First-principles data

Formula, Space group, Case, Functional, Remark, Result, lab value
HfNbO4, I-4m2, "(100) surface, 7.9 Å film", PET-OMAD-S (machine-learned potential), -, γ_surf 0.93 J/m², -
(100)-oriented tetragonal Bi2OSe2 surface, "P4/nmm, tetragonal", 4.0 Å slab, HSE06@PBE, -, conduction band minimum below the vacuum level 4.17 eV, -
CrPtTe2, P-3m1, "(11-20) surface, 8.3 Å film", WC, -, work function 4.59 eV, -
Li3TlTe3, Pm-3m, "neutral Te vacancy, 28-atom cell", DFT-r2SCAN, -, mean outward relaxation of the nearest neighbours around the defect 0.214 Å; max. displacement of host atoms 0.312 Å, -
tetragonal Zr2Ag intermetallic, "I4/mmm, tetragonal", "(001) slab, 6.0 Å slab", DFT-PBE, doubtful: it includes the strain energy of another functional's geometry, γ_surf 2.22 J/m², -
PbCdHgSeTe2, Cm, -, LAK, -, conduction-band effective mass 0.27 m_0, -
hexagonal La2O3 (lanthanum oxide), "P6/mmm, hexagonal", "Va_{La}^{0} defect, biaxially strained by +2% in the (0001) plane, cell of 30 atoms", DFT-PBEsol, "doubtful: the moment doesn't fit the electron count, so bands are partly filled on this k-mesh", computed largest energy gap near the Fermi level 2.456 eV; computed E_LUMO − E_HOMO 0.000 eV, undoped La2O3 (P-3m1): band gap 6.0 eV (approximate)
(110)-oriented tetragonal ordered PbS0.5Se0.5 surface, "P4/mmm, tetragonal", 6.1 Å slab, DFT-PBE, -, γ_surf 0.11 J/m², -
InScNP, R3m, "(11-20) surface, 5.6 Å film", PET-MAD-S 1.6+D3(BJ) (machine-learned potential), -, γ_surf 1.06 J/m², -
rhombohedral Sb2Te3, "R-3m, rhombohedral", "2D sheet, 1L", PBE+D3(BJ), -, cleavage energy Ecl 0.48 J/m², -
monoclinic TiS3 (titanium sulfide), "P21/m, monoclinic", -, revPBE, -, computed energy gap 0.28 eV, band gap 1.0 eV
(100)-oriented orthorhombic ordered Zr0.5Ti0.5Si surface, "Pmn21, orthorhombic", 5.6 Å slab, DFT-PBEsol, -, density of electronic states g(E) within roughly 0.2 eV on either side of the Fermi level 0.555 states/eV per atom, -
orthorhombic WVO4 (tungsten vanadium oxide), "Cmmm, orthorhombic", "(100) slab, 9.9 Å slab", DFT-PBEsol, not the ground state, net magnetization 0.21 Bohr magnetons per atom, -
cubic V6GaSi (vanadium gallium silicide), "Pm-3, cubic", -, DFT-PBE, -, lattice parameter a 4.744 Å, -
monoclinic Nb2WMo2 intermetallic, "C2/m, monoclinic", "(110) slab, 12.7 Å slab", DFT-PBEsol, -, work function 4.25 eV, -
(010)-oriented ferroelectric NaNO2 surface, -, 10.8 Å slab, HSE06@PBE, -, VBM depth below vacuum 7.57 eV, -
zinc blende Si0.5Ge0.5, -, -, DFT-PBE, -, mass density 3.783 g/cm³; avg. NN distance rNN 2.430 Å; mean Si–neighbor distance (4 nearest neighbors) 2.430 Å; mean Ge–neighbor distance (4 nearest neighbors) 2.430 Å, -
(0001)-oriented quartz-type GeO2 surface, -, 7.7 Å slab, DFT (LDA), doubtful: it includes the strain energy of another functional's geometry, γ_surf 0.77 J/m², -
NbAsO5, P4/nmm, -, DFT-r2SCAN, -, computed largest energy gap near the Fermi level 3.936 eV; computed E_LUMO − E_HOMO 3.936 eV, -
cubic RuTe2 (ruthenium telluride), "Pa-3, cubic", -, DFT-r2SCAN, -, computed largest energy gap near the Fermi level 0.302 eV; computed E_LUMO − E_HOMO 0.302 eV, "band gap 0.39 eV (single crystal, optical absorption)"
In3GaAlP5, Imm2, "(010) surface, 8.1 Å film", DFT-PBEsol, -, avg. NN distance rNN 2.420 Å; vertical distance between the film's topmost and bottommost nuclei 6.628 Å; shortest interatomic contact 2.331 Å, -
orthorhombic NiIrSi2 (nickel iridium silicide), "Pmn21, orthorhombic", "(100) slab, 5.2 Å slab", DFT-PBEsol, -, density of electronic states g(E) within roughly 0.2 eV on either side of the Fermi level 0.437 states/eV per atom, -
monoclinic InTaS2Se2, "Pm, monoclinic", "2D sheet, 1L", DFT (LDA), doubtful, conduction band minimum below the vacuum level 5.58 eV, -
InGaTe2, Pm, "sheet, 2 layers", r2SCAN+rVV10, doubtful, VBM depth below vacuum 5.18 eV, -
(11-20)-oriented trigonal Ge3SSeTe surface, "P3m1, trigonal", 6.0 Å slab, DFT-PBE, -, conduction band minimum below the vacuum level 4.10 eV, -
orthorhombic Al2B2Sb3P, "Fmm2, orthorhombic", -, DFT-PBEsol, -, mean P–neighbor distance (4 nearest neighbors) 2.187 Å, -
tetragonal NaGaTe2 (sodium gallium telluride), "I4/mcm, tetragonal", "(101) slab, 15.5 Å slab", DFT-PBEsol, -, computed min. direct gap 0.797 eV, -
(100)-oriented α-cristobalite-like CO2 surface, "P41212, tetragonal", 4.1 Å slab, DFT-PBE, -, avg. NN distance rNN 1.246 Å; vertical distance between the film's topmost and bottommost nuclei 5.202 Å; shortest interatomic contact 1.188 Å, -
monoclinic Ag2SbPS6, "Cm, monoclinic", -, DFT-PBEsol, doubtful: the cell and its end members may not have kept one structure, enthalpy of mixing ΔH_mix from the C2/m end members AgPS3 and AgSbS3 3.344 meV atom⁻¹, -
monoclinic WSSe, "Cm, monoclinic", "2D sheet, 2 ML", PBE+D3(BJ), doubtful, conduction band minimum below the vacuum level 3.80 eV, -
In5P3As2, R3m, "(11-20) surface, 8.6 Å film", DFT-PBE, -, VBM depth below vacuum 5.09 eV, -
triclinic SnGeSi2O8, "P1, triclinic", -, DFT-PBE, doubtful, hole effective mass (harmonic mean over directions) 2.410 m_0, -